DFT results

## InSbSe<sub>3</sub>, two-dimensional crystal
HSE06 results
remark: doubtful
ionization potential: 6.17 eV

## Mg<sub>2</sub>OS (P4/mmm), (1 1 0) face, 14.6 Å film
PBE results
ionization potential: 5.75 eV

## orthorhombic germanium monosulfide, two-dimensional crystal, 1 layer
rev-vdW-DF2 results
ionization potential: 5.11 eV
observed: GeS (orthorhombic layered, Pnma): ionisation energy 5.74 eV (XPS)

## 1T-hafnium disulfide (P-3m1), two-dimensional crystal, 3 layers
HSE06@PBE results
ionization potential: 6.86 eV

## Sb<sub>2</sub>SnTe<sub>4</sub> (R-3m), two-dimensional crystal, 2 layers
r2SCAN+rVV10 results
ionization potential: 4.72 eV

## ZnO (zinc oxide), (11-20) face, 9.9 Å film
PBE results
ionization potential: 6.11 eV
observed: ZnO (P63mc): ionisation energy 7.92 eV

## SnGeSi (Cm), (010) surface, 6.3 Å film, hydrogen-capped
PBE results
ionization potential: 4.77 eV

## GeN<sub>4</sub>Si<sub>2</sub> (P2<sub>1</sub>/m), (0 1 0) face, 4.4 Å film
PBE+D3(BJ) results
ionization potential: 5.84 eV

## AlInN<sub>5</sub>Sc<sub>3</sub> (I4mm), (1 1 0) face, 6.6 Å film
LDA results
ionization potential: 4.13 eV

## Hg<sub>2</sub>S<sub>2</sub>SeZn (P3m1), (11-20) face, 8.3 Å film
PBEsol+D3(BJ) results
ionization potential: 5.72 eV

## zinc-blende cadmium selenide (F-43m), (1 1 0) face, 4.3 Å film
r²SCAN results
ionization potential: 5.99 eV
observed: CdSe (phase not stated): ionisation energy 6.62 eV (single crystal, (110) face, 1x1 surface)

## epsilon-InSe (P-6m2), sheet, 2 layers
LDA results
ionization potential: 5.86 eV

## beta-PbO (Pbcm), sheet, 1 layer
HSEsol results
ionization potential: 5.49 eV

## Ge<sub>6</sub>Si (C2/m), (0 0 1) face, 9.2 Å film, hydrogen-capped
LDA results
ionization potential: 4.19 eV

## SnF4 (I4/mmm), sheet, 3 layers
PBE+D3(BJ) results
ionization potential: 10.65 eV

## CsI, (001) film, about 8 Å thick
PBEsol results
ionization potential: 5.48 eV

## Al3P2As (Imm2), (010) surface, 11.8 Å film
PBE results
ionization potential: 5.38 eV

## S<sub>4</sub>SnTi (C2/m), two-dimensional crystal, 1 layer
PBE+D3(BJ) results
ionization potential: 6.33 eV

## Ga<sub>3</sub>SeTe<sub>2</sub> (Cm), two-dimensional crystal, 1 layer
PBE+D3(BJ) results
remark: doubtful
ionization potential: 5.20 eV

## SrMgF4 (Cmc21), (010) surface, 14.7 Å film
LDA results
ionization potential: 7.96 eV

## AsGa<sub>3</sub>P<sub>2</sub> (Cmc2<sub>1</sub>), (1 0 0) face, 11.6 Å film
HSE06@PBE results
ionization potential: 5.66 eV

## θ-alumina, (1 1 0) face, 8.6 Å film
PBE results
ionization potential: 6.42 eV

## AlGaLi<sub>2</sub>O<sub>4</sub> (C2/m), (0 1 0) face, 5.7 Å film
revPBE+D3(BJ) results
ionization potential: 5.96 eV

## Al<sub>2</sub>SSe, two-dimensional crystal
HSEsol results
ionization potential: 6.59 eV